BEEF-vdW run on Fr2PI5 in I4mm finished: formation energy = -1.0 eV/atom
r2SCAN+D4 run on Cd2Zn2TeS3 in Cm finished: calculated smallest direct gap = 0.828 eV
DFT (r2SCAN) run on ZrMo3B4 in Pmm2 finished: volume = 11 Å³/atom
MS0 run on CsRb2At3 in P-3m1, biaxially strained by -0.5% in the (0001) plane finished: volume = 58 Å³/atom
hybrid DFT (HSE06) run on InGa2AlAs4 in Pmm2, +1.6% biaxial strain in the (001) plane finished: calculated smallest direct gap = 1.179 eV, energy relative to the unstrained cell = 4.136 meV/atom, mean in-plane stress, positive in tension = 1.677 GPa
Stillinger-Weber (force field) run on CdHgZn2S4 in Cm, pressure: 4 GPa (remark: without LO-TO splitting) finished: highest zone-center phonon = 473 cm-1
DFT (r2SCAN) run on Ru3WO8 in Immm finished: formation energy = -1.5 eV/atom
DFT (PBEsol) run on Sr2GeSe4 in P21/m, constrained to the Sr2GeS4 lattice finished: calculated band gap = 0.8 eV [experimental value: unstrained Sr2GeSe4 (Ama2): band gap = 2.0 eV (optical)]
r2SCAN+D3(BJ) run on WTa2S5Te in P3m1 finished: volume = 20 Å³/atom
hybrid DFT (HSE06) run on HfZrMn4 in F-43m, +1% uniaxial strain along [110] finished: density of states within about 0.2 eV of the Fermi level = 0.689 states/eV per atom, spin polarisation near the Fermi level = -38.78 %, largest spin moment on one atom = 3.833 μB
HSE03 run on TiMnTe4 in P-3m1 finished: magnetic moment = 0.5 μB/atom
M06 run on GeBi4Te7 in P-3m1, biaxially strained by -3% in the (0001) plane finished: calculated band gap = 1.6 eV [experimental value: unstrained GeBi4Te7 (P-3m1): band gap = 0.21 eV (electrical resistivity)]
PET-OMat-S (machine-learned potential) run on MnNi3S4 in P-43m, -2.25% (110) biaxial strain, out-of-plane dimension fixed (remark: without LO-TO splitting) finished: highest zone-center phonon = 427 cm-1
DFT (PBEsol) run on PdTeO4 in C2/c finished: electron effective mass = 2.42 m_e
DFT (r2SCAN) run on InGa2P2As in I-4m2 finished: lattice constant a = 4.002 Å, lattice constant c = 17.10 Å, density = 4.744 g/cm³, mean distance to the nearest neighbour = 2.424 Å, shortest distance from In to its first shell of neighbours = 2.532 Å, longest distance from In to its first shell of neighbours = 2.532 Å
vdW-DF-cx run on BaPdZn2In in Imm2, pressure: 2 GPa finished: density of states within about 0.2 eV of the Fermi level = 0.540 states/eV per atom
DD-PBE0 run on PbHgBr2I2 in C2/m finished: calculated smallest direct gap = 2.626 eV
DFT (PBEsol) run on B5N4P in I-4m2 finished: shear modulus (Hill average) = 291.2 GPa, Young's modulus (Hill average) = 666.6 GPa, elastic constant C11 = 695.2 GPa, elastic constant C12 = 48.34 GPa, elastic constant C13 = 172.2 GPa
DFT (LDA) run on KLaSe2 in P63/mmc finished: shear modulus (Hill average) = 21.57 GPa, Young's modulus (Hill average) = 54.49 GPa, elastic constant C11 = 72.88 GPa, elastic constant C12 = 26.74 GPa, elastic constant C13 = 23.15 GPa
WC run on MoP in P-6m2, +0.5% biaxial strain in the (0001) plane finished: density of states within about 0.2 eV of the Fermi level = 0.404 states/eV per atom, mean Fermi velocity = 6.044 10⁵ m/s, energy relative to the unstrained cell = 0.914 meV/atom, mean in-plane stress, positive in tension = 1.875 GPa
PBEsol+DMFT run on TaIrCoAl in R3m, biaxially strained by -2% in the (110) plane finished: largest lasting moment of a d shell in the paramagnet = 1.574 μB, largest instantaneous moment of a d shell = 1.871 μB
HSE12s run on La2YCl3 in C2/m finished: density of states within about 0.4 eV of the Fermi level = 0.617 states/eV per atom
hybrid DFT (HSE06) run on HfTiWSn in P4mm (remark: without LO-TO splitting) finished: highest zone-center phonon = 275 cm-1
HSEsol run on W3Mo5 in C2 finished: calculated band gap = 0.0 eV